Simulation summary

Compound & Space group & Case & Theory & Result & measured \\
\hline
Ta3WB3 & R3m & +2.25% uniaxial strain along [0001] & DFT-PBEsol & V/N 13 Å^3/atom & - \\
Sb2InSn & P4/mmm & -2% biaxial strain in the (001) plane & DFT-PBEsol & V/N 27 Å^3/atom & - \\
AlB2P2Sb & P3m1 & - & hybrid DFT (HSE06) & calculated Eg 1.1 eV & - \\
ordered Sn0.25Si0.75O2 & C2 & - & DFT-PBEsol & shortest O–X distance (X in the first shell) 1.618 Å; longest O–neighbour distance in the first coordination sphere 1.635 Å & - \\
Cu3SbTe4 & Fmm2 & I-4 order & DFT-PBEsol & V/N 27 Å^3/atom & - \\
C6H2Cl2N2O & P2_12_12_1 & - & r²SCAN+D3(BJ) & density ρ 1.834 g/cm³; mean nearest-neighbor separation 1.316 Å; lattice parameter along the a axis 3.908 Å; b-axis length 6.524 Å; lattice constant c 26.84 Å; average distance from the Cl site to its first coordination shell 1.710 Å & - \\
YRh2B2C & I4/mmm & at 5 GPa & hybrid DFT (HSE06) & V/N 12 Å^3/atom & - \\
NiOF3 & C2/m & - & DFT (LDA) & maximum local spin moment 1.574 μ_B & - \\
GdZnAsO & P4/nmm & - & LDA+U+SOC & maximum local spin moment 6.815 μ_B; largest orbital moment magnitude on any atom 0.015 μ_B & - \\
AlB2-type CrB2 & - & +1.5% biaxial strain in the (0001) plane & DFT (LDA) & average DOS within approximately ±0.2 eV of the Fermi level 0.822 states/eV per atom; mean magnitude of the group velocity on the Fermi surface 2.892 10⁵ m/s; maximum local spin moment 0.000 μ_B; E(ε) − E(0) 5.813 meV atom⁻¹; mean in-plane stress (negative in compression) 9.124 GPa & unstrained CrB2 (hexagonal C32 (AlB2-type), P6/mmm): ordered moment = 0.5 μB (single crystal, for Cr, neutron scattering) \\
RbKCu4Cl4I2 & Pm & - & GLLB-SC & calculated min. direct gap 4.454 eV & - \\
CoGeO3 & R32 & - & DFT (LDA) & magnetic moment per atom 0.6 Bohr magnetons per atom & - \\
Hf3VC3N & R3m & - & WC & calculated Eg 0.0 eV & - \\
NaLa2TlS4 & P2/m & - & DFT (r2SCAN) & mh* (harmonic average over directions) 0.416 mₑ & - \\
Y2CoRu2 & Immm & - & DFT (r2SCAN) & formation energy -0.3 eV per atom & - \\
BaVAsO6 & P312 & - & hybrid DFT (HSE06) & calculated Eg 2.9 eV & - \\